Simulation summary

| compound | symmetry | case | theory | remark | result | expt. |
|---|---|---|---|---|---|---|
| cubic Ra₂Sn | Fm-3m | neutral Sn vacancy, supercell of 24 atoms | DFT-HSE06 | - | computed widest band gap in the vicinity of the Fermi level 0.262 eV | - |
| FrRbMnF5 | Pmmm | O substituting for F (5-fold site), 1 in 20 | r2SCAN0 | - | computed widest band gap in the vicinity of the Fermi level 4.502 eV; computed energy gap between occupied and unoccupied states 4.502 eV; total magnetic moment per cell 1 Bohr magnetons; largest local spin magnetic moment μ_spin 3.506 Bohr magnetons | - |
| wakefieldite (yttrium vanadate) | - | Sc dopant on a vanadium site, 1 of 6 replaced | DFT-HSE06 | - | computed widest band gap in the vicinity of the Fermi level 3.037 eV; computed energy gap between occupied and unoccupied states 0.000 eV; total magnetic moment per cell 2 Bohr magnetons; largest local spin magnetic moment μ_spin 0.428 Bohr magnetons | undoped YVO4 (zircon, I41/amd): band gap = 3.8 eV (single crystal, optical absorption and reflectance) |
| NaAu3TiTe4 | P-43m | neutral Ti vacancy, 36-atom cell | HISS | doubtful: the moment doesn't fit the electron count, so bands are partly filled on this k-mesh | computed widest band gap in the vicinity of the Fermi level 1.016 eV; computed energy gap between occupied and unoccupied states 0.000 eV; total magnetic moment per cell 3.486 Bohr magnetons; largest local spin magnetic moment μ_spin 0.362 Bohr magnetons | - |
| MoSTe | Pnma | P substituting for S, 1 in 8 | rVV10 | doubtful: the moment doesn't fit the electron count, so bands are partly filled on this k-mesh | computed widest band gap in the vicinity of the Fermi level 0.266 eV; computed energy gap between occupied and unoccupied states 0.000 eV | - |
| GaAl3N4 | Cc | - | DFT-r2SCAN | - | computed widest band gap in the vicinity of the Fermi level 3.872 eV; computed energy gap between occupied and unoccupied states 3.872 eV | Al0.75Ga0.25N (alloy, wurtzite, P63mc): band gap = 5.25 eV (film, 300 K, deep-UV photoluminescence) |
| rhombohedral Mg₂Cd₂S₃Te | R3m | - | r2SCAN+D3(BJ) | - | computed widest band gap in the vicinity of the Fermi level 0.981 eV; computed energy gap between occupied and unoccupied states 0.981 eV | - |
| orthorhombic FrRbSb₃ | Fmmm | neutral Fr vacancy, supercell of 30 atoms | mBEEF | - | computed widest band gap in the vicinity of the Fermi level 0.491 eV; computed energy gap between occupied and unoccupied states 0.000 eV | - |